Calculated properties

- tetragonal Cl1 Mg2 P1 (space group I-42d): DD-r2SCANH computed band-gap energy 3.53 eV
- Tl-1212 TlBa2YCu2O7: r2SCAN+rVV10 maximum atomic magnetic moment μ_max 0.49 μB, spontaneous magnetization 0.00 T, energy gain of the FM state over the most stable alternative spin configuration -56 meV per magnetic atom; vs measured: ordered moment 0.52 μB (powder, for Cu, neutron diffraction)
- LiZn2BS4 (space group Pmn21): r2SCAN mean atomic volume 17.3 Å3/atom
- LaZn3N3 (space group P63/m): r2SCAN average electron effective mass 0.35 m₀
- Ca3Ga8 (space group Immm): r2SCAN enthalpy of formation -0.52 eV/atom
- orthorhombic Mg1 Nb2 O9 Pb3 (space group Cmmm), gap: HSE06, wavelength: 589, thickness: 500: PBE with spin-orbit coupling, by independent particles and with the shift to HSE06's gap, where absorption reaches 1 per μm (remark: by direct transitions alone, 0.21 eV above the indirect gap) optical absorption edge (taken at α = 1 μm⁻¹, SOC included) 3.21 eV
- triclinic Al1 B2 Na1 O5 (space group P1): HSE06 computed band-gap energy 6.73 eV
- orthorhombic B1 Bi1 Mg1 O4 (space group Pnma): HSE06 computed smallest valence-to-conduction band separation at the same k-point 4.78 eV, computed band gap with SOC 4.10 eV